{"compound": "Zr2N2Te", "space_group": "C2/c", "method": "DFT (r2SCAN)", "atomic volume [A^3/atom]": 19.1}
{"compound": "ZrTaC2", "space_group": "R-3m", "method": "a learned potential, on slabs that it relaxed and DFT didn't", "average surface energy of the equilibrium crystal shape from slabs relaxed with a machine-learned potential rather than DFT [J/m2]": 2.05, "surface area share of the dominant form in the equilibrium morphology (slabs relaxed by ML potential, not DFT) [%]": 100, "flatness of the Wulff construction from slabs optimized with a machine-learned interatomic potential and not with DFT": 1, "elongation of the equilibrium crystal shape from slabs relaxed with a machine-learned potential rather than DFT": 1.01, "Wulff shape sphericity (MLIP-relaxed slabs, no DFT relaxation)": 0.81}
{"compound": "Sr2ThGe4O12", "space_group": "P4/nbm", "system": "neutral Sr vacancy, Sr-rich", "method": "DFT (r2SCAN)", "defect formation enthalpy ΔH_f [eV]": 10.87}
{"compound": "BaAu2O2", "space_group": "I41/amd", "method": "DFT (PBEsol)", "calculated E_g^dir [eV]": 1.44}
{"compound": "Cu3Cd2Ge", "space_group": "P4132", "method": "DFT (r2SCAN)", "atomic volume [A^3/atom]": 15.1}
{"compound": "ZnCN2", "space_group": "R-3m", "method": "hybrid DFT (HSE06)", "atomic volume [A^3/atom]": 10.8, "observed": "ZnCN2 (I-42d): volume 13.16 Å³/atom (293 K, diffraction)"}
{"compound": "Mg2CdTe3", "space_group": "Cmc21", "method": "r2SCAN+rVV10", "bulk modulus K [GPa]": 40}
{"compound": "Li4Sr2YAlSiN6", "space_group": "Cm", "method": "DFT (r2SCAN)", "total magnetic moment per atom [Bohr magnetons per atom]": 0.00}
{"compound": "LuCuSe2", "space_group": "C2/m", "method": "DFT (r2SCAN)", "ρ [g/cm3]": 7.39, "formation energy ΔE_cp relative to the most competing phases [meV/atom]": 10, "E_coh [eV atom⁻¹]": 4.68, "observed": "LuCuSe2 (trigonal, P-3): density 7.35 g/cm³ (X-ray)"}
{"compound": "Cs6MgGe8", "space_group": "Pa-3", "method": "derived from HSE06, and from the study of doping limits (r2SCAN, against HSE06's band edges)", "width of the Fermi-level window between the doping limits [eV]": 1.02}
{"compound": "AgCu2O4", "space_group": "P21/c", "system": "(101) surface", "method": "DFT (r2SCAN)", "surface formation energy [J/m2]": 0.87}
{"compound": "MgSiN2", "space_group": "R-3m", "method": "hybrid DFT (HSE06)", "calculated E_g^dir [eV]": 6.72, "observed": "MgSiN2 (Pna21): smallest direct gap 6.35 eV (film, optical transmittance)"}
{"compound": "rock-salt BaO", "space_group": "Fm-3m", "system": "K on Ba's site", "method": "r2SCAN, against HSE06's band edges", "dopant acceptor level above the VBM [eV]": 0.25, "deepest defect level measured from the nearest band edge [eV]": 0.25}
{"compound": "K2BaSiTe4", "space_group": "P-421c", "method": "r2SCAN+rVV10", "ρ [g/cm3]": 4.34, "formation energy ΔE_cp relative to the most competing phases [meV/atom]": 19, "E_coh [eV atom⁻¹]": 3.45}
{"compound": "SrNi2B2C(112)", "space_group": "I4/mmm", "system": "non-spin-polarized", "method": "DFT (r2SCAN)", "surface formation energy [J/m2]": 1.14}
{"compound": "Nd2PmPa3O12", "space_group": "Fddd", "method": "hybrid DFT (HSE06)", "remark": "4f levels left out", "calculated bandgap [eV]": 4.40}
{"compound": "BiCdO2Cl", "space_group": "P4mm", "method": "r2SCAN+D4", "ρ [g/cm3]": 6.42, "formation energy ΔE_cp relative to the most competing phases [meV/atom]": 32}
{"compound": "RbSrBi", "space_group": "P4/nmm", "method": "hybrid DFT (HSE06)", "calculated E_g^dir [eV]": 1.29}
{"compound": "Ta2Ge2C", "space_group": "P63/mmc", "method": "DFT (r2SCAN)", "ρ [g/cm3]": 11.18, "E_coh [eV atom⁻¹]": 6.56, "electronic density of states at the Fermi level N(E_F) [per eV per atom]": 0.426}
{"compound": "Rb8FeSb7S16", "space_group": "C2", "method": "r2SCAN+rVV10", "atomic volume [A^3/atom]": 31.6}
{"compound": "Ca7Mn16ZnAs16", "space_group": "Cm", "method": "hybrid DFT (HSE06)", "calculated bandgap [eV]": 0.71}
{"compound": "Nd3CuO6", "space_group": "C2/m", "method": "DFT (r2SCAN)", "shear modulus μ [GPa]": 51, "Young's modulus E [GPa]": 135}
{"compound": "TlIn4Al5F30", "space_group": "P-1", "method": "r2SCAN+rVV10", "ρ [g/cm3]": 4.73, "formation energy ΔE_cp relative to the most competing phases [meV/atom]": 10, "E_coh [eV atom⁻¹]": 4.74}
{"compound": "Ho5Mn2O12", "space_group": "C2/m", "method": "r2SCAN+U", "ρ [g/cm3]": 7.96, "formation energy ΔE_cp relative to the most competing phases [meV/atom]": 8, "electronic density of states at the Fermi level N(E_F) [per eV per atom]": 0.37}